According to r²SCAN, AuTe2Cl (space group Cmcm, no. 63) (at a pressure of 2 GPa) has a volume of 26.1 Å³ per atom. Measurements on AuTe2Cl (Cmcm) at ambient pressure find a volume of 26.16 Å³/atom (diffraction).

At the PET-OMat-S (machine-learned potential) level, MnFe2Ni (space group C2/m, no. 12) (ε_biax = +1% in the (001) plane) shows a volume of 11.4 Å³ per atom.

At the r²SCAN level, chalcopyrite zinc germanium arsenide shows a volume of 22.5 Å³ per atom. Measurements on it find a volume of 22.40 Å³/atom (diffraction).

According to PET-OMat-S (machine-learned potential), TaNbV2N4 (space group Pm, no. 6) (-1.5% strain applied along the [100] axis) has a volume of 9.8 Å³ per atom.

At the GFN1-xTB (tight binding) level, Ge5C (space group P3m1) shows a volume of 20.6 Å³ per atom.

According to SevenNet-l3i5 (machine-learned potential), platinum diselenide (space group Pa-3, no. 205) (at a pressure of 3 GPa) has a volume of 20.0 Å³ per atom. In experiments on PtSe2 (P-3m1) at ambient pressure, the volume is 20.18 Å³/atom (diffraction).

At the PBE+D3 level, Sn3S5Se (space group P3m1, no. 156) shows a volume of 23.9 Å³ per atom.

At the Stillinger-Weber (force field) level, zinc-blende cadmium telluride (-4.5% strain applied along the [111] axis) shows a volume of 33.6 Å³ per atom. Experiment gives unstrained CdTe (F-43m) a volume of 34.01 Å³/atom (diffraction).

At the WC level, silica (space group C2221, no. 20) (+1% strain applied along the [001] axis) shows a volume of 15.8 Å³ per atom. In the lab, unstrained SiO2 (C2221) shows a volume of 15.08 Å³/atom (diffraction).

According to PET-OMat-S (machine-learned potential), GeSc2Se2Te2 (space group I-4m2, no. 119) has a volume of 26.5 Å³ per atom.

At the GGA-PBE level, MgCdSn2Se4 (space group Cmmm) shows a volume of 25.2 Å³ per atom.

At the GGA-PBE level, MgCdZnO3 (space group P3m1, no. 156) shows a volume of 13.9 Å³ per atom.

According to r2SCAN+rVV10, GaBNP (space group Amm2) has a volume of 15.7 Å³ per atom.

At the PET-OMAD-S (machine-learned potential) level, WTiO4 (space group Pmmm, no. 47) (ε_biax = +3% in the (100) plane) shows a volume of 11.2 Å³ per atom.

According to GGA-PBEsol, wurtzite cadmium sulfide (ε_biax = +2% in the (0001) plane) has a volume of 25.3 Å³ per atom. Experimentally, unstrained CdS (P63mc) has a volume of 25.12 Å³/atom (diffraction).

At the GGA-PBEsol level, Cs2PdCl4 (space group P4/mmm) shows a volume of 36.0 Å³ per atom. When it is measured, the volume is 36.76 Å³/atom (diffraction).

At the GGA-PBEsol level, Ca2GaIn (space group Amm2) shows a volume of 26.8 Å³ per atom.

According to SevenNet-l3i5 (machine-learned potential), ordered PbSi0.5Ge1.5 (space group P3m1, no. 156) has a volume of 28.6 Å³ per atom.

At the r²SCAN level, In2GaAlP4 (space group Cm) shows a volume of 22.9 Å³ per atom.

According to SevenNet-0 (machine-learned potential), TiMo (space group Cmmm, no. 65) has a volume of 16.1 Å³ per atom.

According to SevenNet-l3i5 (machine-learned potential), barium selenate (space group F-43m, no. 216) has a volume of 18.9 Å³ per atom. In the lab, BaSeO4 (Pnma) shows a volume of 15.65 Å³/atom (diffraction).

At the GGA-PBEsol level, RuCoNiGe6 (space group C2/c, no. 15) shows a volume of 15.4 Å³ per atom.

At the GFN1-xTB (tight binding) level, ordered GaP0.4As0.6 (space group R3m, no. 160) (+2.25% strain applied along the [11-20] axis) shows a volume of 23.6 Å³ per atom.

According to PET-OMat-S (machine-learned potential), InGaSb2 (space group P3m1) has a volume of 33.4 Å³ per atom.

At the CHGNet 0.3.0 (machine-learned potential) level, L12 TiPt3 (space group Pm-3m, no. 221) shows a volume of 15.4 Å³ per atom. When TiPt3 (Pm-3m) is measured, the volume is 14.80 Å³/atom (diffraction).

At the PET-OMAD-S (machine-learned potential) level, ordered Si0.5Ge0.5C7 (space group Imm2, no. 44) (ε_biax = +1.5% in the (001) plane) shows a volume of 7.2 Å³ per atom.

At the GGA-PBE level, CrVO3 (space group R-3) shows a volume of 9.9 Å³ per atom.

According to GGA-PBE, La2Ni2Ga3Al (space group Amm2, no. 38) (ε_biax = +1.5% in the (010) plane) has a volume of 20.8 Å³ per atom.

According to rev-vdW-DF2, TaNbSeSTe2 (space group P3m1, no. 156) (at a pressure of 8 GPa) has a volume of 21.0 Å³ per atom.

At the r²SCAN level, Zn3SSeTe (space group P3m1) shows a volume of 23.5 Å³ per atom.

According to PBE+D3(BJ), B1 barium telluride (-1.5% strain applied along the [111] axis) has a volume of 42.2 Å³ per atom. Experimentally, unstrained BaTe (Fm-3m) has a volume of 42.62 Å³/atom (diffraction).

At the GGA-PBEsol level, Ti2VCN2 (space group C2/m) (-1% biaxial strain in the (100) plane) shows a volume of 9.1 Å³ per atom.